Calculations on Ba3O8Sn2Sr in Amm2 with rigid-ion Morse (force field) yield a B_0 of 102 GPa.
With PET-OMAD-S (machine-learned potential), we obtain for SeTe3Zn4 in R3m a B_0 of 51 GPa.
With PBE, we obtain for MgSe3Zn2 in P3m1 a B_0 of 52 GPa.
With PBEsol, we obtain for I2K2Na2O in I4/mmm a B_0 of 18 GPa.
With revPBE, we obtain for 6H-CSi in P6_3mc a B_0 of 210 GPa. As measured, it has a bulk modulus of 215 GPa (6H, single crystal).
With MACE-MPA-0 (machine-learned potential), we obtain for Ag4AlGa3O8 in P-3m1 a B_0 of 143 GPa.
With PBEsol, we obtain for CsCl-type TlBr in Pm-3m a B_0 of 27 GPa. When TlBr (Pm-3m) is measured, the bulk modulus is 22.4 GPa.
Calculations on fcc Ag with r2SCAN yield a B_0 of 103 GPa. In the lab, Ag (Fm-3m) shows a bulk modulus of 100 GPa (fcc).
Calculations on Hf3S8Ti in P2/m with SevenNet-l3i5+D3(BJ) (machine-learned potential) yield a B_0 of 45 GPa.
Calculations on SeTeZn2 in R-3m with PET-OMat-S (machine-learned potential) yield a B_0 of 67 GPa.
Calculations on AlN3Sc2 in P4/mmm with PBEsol yield a B_0 of 219 GPa.
With PET-OMat-S (machine-learned potential), we obtain for CoNiPt2 in I-4m2 a B_0 of 186 GPa.
With CHGNet 0.3.0 (machine-learned potential), we obtain for O12Ta5 in C2 (remark: doubtful: it relaxed to a cell whose proportions differ from the given one's by over 8%) a B_0 of 35 GPa.
With MACE-MPA-0 (machine-learned potential), we obtain for Hf2Mo3N5 in I4/mmm a B_0 of 293 GPa.
Calculations on akimotoite (MgSiO3) in R-3 with PBE yield a B_0 of 188 GPa. In the lab, it shows a bulk modulus of 212 GPa (ilmenite, adiabatic).
With MACE-MPA-0 (machine-learned potential), we obtain for C4Hf3NSc2 in R3m a B_0 of 216 GPa.
Calculations on Cd2SSe in P3m1 with SevenNet-0 (machine-learned potential) yield a B_0 of 47 GPa.
Calculations on ScNbO4 in P21 with SevenNet-l3i5 (machine-learned potential) yield a B_0 of 186 GPa.
With optB88-vdW, we obtain for Al3As2BP2 in P3m1 a B_0 of 82 GPa.
With r2SCAN, we obtain for HfO2 in Pca2_1 a B_0 of 223 GPa. When HfO2 (PbCl2 type, Pnma) is measured, the bulk modulus is 340 GPa.
With LDA, we obtain for galena (PbS) (initial space group R3m) a B_0 of 65 GPa. Measurements on PbS (Fm-3m) find a bulk modulus of 62 GPa (cubic, polycrystal, 293 K).
With r2SCAN+rVV10, we obtain for GeO3Pb in Cmcm a B_0 of 123 GPa. Measurements on GeO3Pb (Pm-3m) find a bulk modulus of 196 GPa (powder, Birch-Murnaghan fit to diamond-anvil-cell P-V data).
Calculations on AsIn6P5 in Cm with PET-OMAD-S (machine-learned potential) yield a B_0 of 63 GPa.
With PBEsol, we obtain for cubic CdSe in F-43m a B_0 of 52 GPa. In the lab, CdSe (P63mc) shows a bulk modulus of 53 GPa.
Calculations on Ag6AlSb in Pmm2 with MACE-MPA-0 (machine-learned potential) yield a B_0 of 74 GPa.
Calculations on YAg3B in Pm-3m (on the lattice of YRh3B) with PBEsol yield a B_0 of 259 GPa.
With MACE-MPA-0 (machine-learned potential), we obtain for Mn5Co3Pt2 in P4/mmm a B_0 of 184 GPa.
With Vashishta (force field), we obtain for α-cristobalite O2Si in P4_12_12 a B_0 of 23 GPa. As measured, it has a bulk modulus of 11.5 GPa (α-cristobalite (cristobalite I)).
With SevenNet-0 (machine-learned potential), we obtain for GeNi2Si in Pmc2_1 a B_0 of 148 GPa.
Calculations on Fe3LaSi2 in P6/mmm with PET-OMat-S (machine-learned potential) (remark: not the ground state) yield a B_0 of 118 GPa.
With EAM (force field), we obtain for Co3Fe2Pt3 in R3m a B_0 of 187 GPa.
With vdW-DF-cx, we obtain for B2 LuMg in Pm-3m a B_0 of 47 GPa.